{"formula": "Au1 Ba1 O2", "sg": "C2/m, monoclinic", "xc": "HSE06", "calculated band gap [eV]": 2.74}
{"formula": "tetragonal Mn2Sb", "sg": "P4/nmm, tetragonal", "xc": "r2SCAN", "remark": "the magnetic order is undecided", "magnetic moment [Bohr magnetons per atom]": 0.29, "experimental value": "saturation moment per atom = 0.627 μB (0 K, absolute saturation)"}
{"formula": "Heusler Co2HfAl", "xc": "r2SCAN", "shear modulus [GPa]": 108, "Young's modulus E [GPa]": 265}
{"formula": "Cd3 Ti4", "sg": "I4/mmm, tetragonal", "xc": "r2SCAN", "bulk elastic modulus [GPa]": 95}
{"formula": "Ru1 Y2", "sg": "Pnma, orthorhombic", "case": "(001) face", "xc": "r2SCAN", "work function φ [eV]": 3.00}
{"formula": "ordered MgTe0.25Se0.75", "sg": "R-3m, rhombohedral", "xc": "diffusion Monte Carlo on cohesion (with LDA's fixed nodes)", "DMC cohesive energy [eV atom⁻¹]": 3.42}
{"formula": "Cd1 In2 Sc1", "sg": "P4/mmm, tetragonal", "case": "(101) face", "xc": "r2SCAN+rVV10", "surface energy per unit area [J m-2]": 1.22}
{"formula": "monoclinic Li2ZrO3", "sg": "C2/c", "xc": "HSE06", "calculated band gap [eV]": 5.60, "experimental value": "smallest direct gap = 5.5 eV (powder, UV-vis diffuse reflectance)"}
{"formula": "C3 F3 N3", "sg": "C2/c, monoclinic", "xc": "r2SCAN+D4", "crystal lattice energy [kJ mol⁻¹]": 46.5}
{"formula": "Ag2 Ba1 Se2", "sg": "P-3m1, trigonal", "xc": "HSE06", "calculated Eg (direct) [eV]": 1.61, "calculated electronic band gap Eg with SOC included [eV]": 1.49}
{"formula": "Co2 Cu1 Ge2", "sg": "P3m1, trigonal", "xc": "r2SCAN", "density [g/cm3]": 8.34, "decomposition energy ΔEd (compound minus competing phases) [meV atom⁻¹]": 114, "cohesion energy [eV atom⁻¹]": 4.19, "N(EF) [per eV per atom]": 0.45}
{"formula": "Y4ZrN5", "sg": "I4/m", "xc": "the RPA on the bulk modulus (on r2SCAN's orbitals)", "B0 (RPA) [GPa]": 189}